Task: estimate the DFT-PBE result for a CsCl-type RuTi(110) slab (4.4 Å thick film).
Answer: electron work function 4.4 eV

Q: What does DFT-PBEsol give for orthorhombic TiMoSi4 (F222)?
A: The density of states N(E) averaged over approximately EF ± 0.4 eV is 0.373 states/eV per atom.

Task: estimate the DFT-PBEsol result for C_N[0] in hexagonal Nb3CN2 (P-6m2) (periodic cell with 24 atoms).
Answer: density of states N(E) averaged over approximately EF ± 0.4 eV 0.439 states/eV per atom

Task: estimate the AM05 result for a trigonal Al2AsBi(11-20) slab (P3m1) (6.4 Å thick film).
Answer: VBM depth below vacuum 4.5 eV

Task: estimate the PET-OMat-S (machine-learned potential) result for a monoclinic ordered In0.5Al0.5BSb2(010) slab (Cm) (6.1 Å thick film).
Answer: surface energy per unit area 0.2 J m⁻²

Q: What does HSE06@PBE give for a two-dimensional (2D) nanosheet of orthorhombic SnSe (Pnma) (2L)?
A: The calculated E_gap is 1.3 eV.
As measured, SnSe (alpha phase monolayer, staggered black-phosphorus type, Pnma) has a band gap of 2.12 eV (monolayer, film, 4.2 K, scanning tunneling spectroscopy).

Task: estimate the DFT-PBEsol result for v_Si[0] (3-fold site) in hexagonal Si2CGe (P6_3mc) (periodic cell with 32 atoms) (remark: doubtful).
Answer: density of states N(E) averaged over approximately EF ± 0.4 eV 0.195 states/eV per atom

Task: estimate the SevenNet-l3i5 (machine-learned potential) result for v_N[0] in anti-rutile Ti2N (Ti-rich limit, 24-atom supercell).
Answer: formation enthalpy 0.6 eV

Q: What does PBE+D3 give for tetragonal Cs2PbCl6 (I4/mmm)?
A: The calculated E_gap is 1.4 eV.

Q: What does DFT-PBE give for a hexagonal ReB2(10-10) slab (7.6 Å thick film)?
A: The electron work function is 4.8 eV.

Q: What does HSE06@PBE give for the (110) surface of HfSiO4 (I41/amd) (9.3 Å film)?
A: The electron affinity χ is 2.9 eV.

Task: estimate the DFT-PBEsol result for Ni3In2Bi2 (C2/m).
Answer: density of states N(E) averaged over approximately EF ± 0.2 eV 0.526 states/eV per atom

Q: What does r2SCAN+rVV10 give for a neutral O vacancy in MgCo2O4 (Fd-3m) (28-atom cell, from the pure elements) (remark: doubtful: it includes the strain energy of another functional's geometry)?
A: The formation enthalpy is 4.6 eV.

Q: What does DFT-PBEsol give for a (001) slab of Ta3GeSi5 (film thickness ca. 13 Å, {0001} surface in the underlying hexagonal setting)?
A: The density of states N(E) averaged over approximately EF ± 0.2 eV is 0.630 states/eV per atom.

Task: estimate the DFT-PBE result for a (100) slab of NaZnSb (around 9 Å in thickness).
Answer: lattice parameter a 4.463 Å, b lattice parameter 7.488 Å, mean nearest-neighbour distance 2.852 Å and vertical height h between the lowest and highest atoms 6.905 Å

Q: What does DFT (LDA) give for a neutral S-on-Sn antisite (site 1 of 2) in TiSn2S3Se3 (P3m1) (36-atom cell, from the pure elements) (remark: doubtful: it includes the strain energy of another functional's geometry)?
A: The formation enthalpy is 2.0 eV.

Task: estimate the DFT (LDA) result for a sheet of PbCdI4 (P2/m) (1 layer).
Answer: calculated E_gap 2.1 eV

Task: estimate the DFT-PBE result for F substituting for C (next to 4 Mo and 2 W) in WMoC (Pnc2) (25% F).
Answer: density of states N(E) averaged over approximately EF ± 0.4 eV 0.637 states/eV per atom

Q: What does DFT-PBE give for ilmenite-type NaNbO3 (R-3)?
A: The lattice parameter a is 5.384 Å, the cell parameter along the c axis is 15.88 Å, the mass density is 4.096 g/cm3, the mean nearest-neighbour distance is 1.997 Å and the minimum atomic pair distance r_min is 1.899 Å.
As measured, it has a = 5.343, c = 15.649 Å (time-of-flight powder neutron diffraction). As measured, NaNbO3 (perovskite type) has a density of 4.556 g/cm³ (X-ray cell volume).

Q: What does HSEsol give for triclinic InGa2Al3As4P2 (P1) (remark: doubtful: it includes the strain energy of another functional's geometry)?
A: The energy of mixing ΔE_mix (reference states: InGa2Al3As6 and InGa2Al3P6, both in space group P1) is 8.410 meV per atom.

Q: What does PET-OMAD-S (machine-learned potential) give for Ga_Hg (site 1 of 2) in orthorhombic ordered Mg0.2Hg0.8Te (F222) (site fraction 1/12)?
A: The substitutional energy is -0.2 eV.

Task: estimate the SevenNet-0 (machine-learned potential) result for orthorhombic Ti9Se2 (Pbam).
Answer: V/N 17 Å3/atom

Q: What does PBEsol+D3(BJ) give for tetragonal RbCd4As3 (P4/mmm) (remark: doubtful: it includes the strain energy of another functional's geometry)?
A: The formation energy from the elements is -0.1 eV per atom.

Q: What does vdW-DF-cx give for Zn substituting for Ga in fluorite-type PtGa2 (Fm-3m) (1 in 16)?
A: The density of states N(E) averaged over approximately EF ± 0.4 eV is 0.418 states/eV per atom.